Computed values

La₆MoO₁₂ (space group #148), -0.75% biaxial strain in the (10-10) plane | r2SCAN | calculated min. direct gap 2.778 eV
Sc2Se3 (space group R-3m) | TPSSh | calculated min. direct gap 2.685 eV [experimental value: Sc2Se3 (Fddd): band gap = 2.13 eV]
chalcopyrite silver aluminium telluride | MVS | calculated min. direct gap 2.676 eV [experimental value: band gap = 2.27 eV (chalcopyrite, direct)]
In2Ga3P3Se3 (space group Pmm2), on the lattice of In2Ga3P3S3 | HSE06 | calculated min. direct gap 1.505 eV
MgPb3SeTe3 (space group R3m) | r²SCAN+D3(BJ) | calculated min. direct gap 1.308 eV
Hf₂TiS₄Se₂ (space group #156), on the lattice of Hf2SnS4Se2 | rVV10 | calculated min. direct gap 0.331 eV
AlB₅P₅As (space group #6) | HSE06 | calculated min. direct gap 0.730 eV
RbIO3 (space group R3m), on the lattice of CsIO3 | r²SCAN+D4 | calculated min. direct gap 3.585 eV [experimental value: unstrained RbIO3 (R3m): band gap = 4.0 eV (powder)]
germania (space group #61), on the lattice of TiO2 | PBEsol | calculated min. direct gap 1.063 eV [experimental value: unstrained GeO2 (rutile, P42/mnm): band gap = 4.6 eV (single crystal, spectroscopic ellipsometry)]
scandium tantalate (space group #109), on the lattice of IrTaO4 | SCAN0 | calculated min. direct gap 6.056 eV
Au₂SbAsS₄ (space group #1), -2% biaxial strain in the (010) plane | HSEsol | calculated min. direct gap 2.208 eV
In2SeS (space group Cm), -2% uniaxial strain along [010] | LDA (VWN) | calculated min. direct gap 1.376 eV
sulphur trioxide (space group #14), +2.25% biaxial strain in the (001) plane | HSE06+D3(BJ) | calculated min. direct gap 7.750 eV | strain energy 1.860 meV/atom | mean biaxial stress (tension positive) 0.983 GPa
ScY₄N₅ (space group #87) | r2SCAN | calculated min. direct gap 0.989 eV
indium monosulfide (space group #166), +3% shear strain between [11-20] and [0001] | HSE06+D3 | calculated min. direct gap 1.748 eV | strain energy 0.422 meV/atom | tangential stress 0.174 GPa [experimental value: unstrained InS (Pnnm): smallest direct gap = 2.45 eV (single crystal, 290 K, electroreflectance)]
Li₂CdSnBr₆ (space group #146) | M06-SX | calculated min. direct gap 3.809 eV
Na₂ZnSiS₂Se₂ (space group #42), +1.2% biaxial strain in the (010) plane | PBEsol | calculated min. direct gap 1.457 eV
Rb2CsKAg4Se4 (space group C2/m) | LDA (remark: doubtful: the gap is so narrow that the bands may be crossed or inverted) | calculated min. direct gap 0.067 eV
Mg₂In₂S₂Se₃ (space group #164) | rVV10 | calculated min. direct gap 0.364 eV
ordered In₀.₅Ga₀.₅N (space group #166), -0.8% biaxial strain in the (10-10) plane | PBEsol+D3(BJ) | calculated min. direct gap 0.609 eV [experimental value: In0.5Ga0.5N (alloy, wurtzite, P63mc): band gap = 1.75 eV (film, 295 K, optical absorption)]
KBa₂TaO₅ (space group #71) | LDA | calculated min. direct gap 3.164 eV
K₃ScCl₆ (space group #148), +2.4% uniaxial strain along [0001], other dimensions held | HSE12 | calculated min. direct gap 6.388 eV | strain energy 1.262 meV/atom | uniaxial tensile stress (negative in compression) 0.542 GPa
SrLaAgSe₃ (space group #63) | HSE12+SOC | calculated min. direct gap 2.782 eV
RbLi2SbBr6 (space group R-3) | PBEsol | calculated min. direct gap 2.957 eV